Simulation summary

compound; symmetry; system; experiment; theory; result
(1 1 2) tetragonal ordered CdTe0.5S0.5 surface; P-4m2; -; -; r²SCAN+rVV10; ionisation energy 5.8 eV
orthorhombic V2Pt; Cmcm; -; -; r²SCAN; ΔEf -0.4 eV/atom
rhombohedral MgPt(BO3)2; R-3; -; -; r²SCAN; ΔEf -2.1 eV/atom
GaSnS3Cl; R-3; -; -; HSE; calculated smallest valence-to-conduction band separation at the same k-point 2.77 eV
rhombohedral Y2Mo3O12 (yttrium molybdate); R-3c; -; Y2Mo3O12 (phase not stated): optical gap 4.1 eV (undoped, sol-gel sample, absorbs water, optical absorption); r²SCAN0; calculated VBM–CBM gap 6.7 eV
rhombohedral Ce3Sc4N8; R-3m; -; -; r²SCAN; "mass per unit volume 5.63 g/cm3; decomposition energy (negative if stable) 276 meV atom⁻¹; crystal binding energy relative to isolated atoms 6.05 eV/atom"
monoclinic ScSbSe3; P21/c; -; -; r²SCAN+rVV10; magnetization M 0.0 μ_B/atom
Pd3In7; Im-3m; -; formation enthalpy -430 kJ/mol, or -0.4457 eV/atom (300 K, high-temperature direct drop calorimetry); r²SCAN; ΔEf -0.5 eV/atom
(1 0 0) pyrite-type palladium diarsenide surface; -; -; -; r²SCAN; ΔE_ads of undissociated H2S at the r²SCAN level -0.41 eV
monoclinic PdAg2; C2/m; -; -; r²SCAN; bulk modulus B0 127 GPa
monoclinic LiBeSnPN4; Pc; -; -; HSE; calculated smallest valence-to-conduction band separation at the same k-point 3.67 eV
Ni6BP2; P-62m; (11-21) surface, slab: large; -; r²SCAN; DFT-r2SCAN H2O adsorption energy -0.60 eV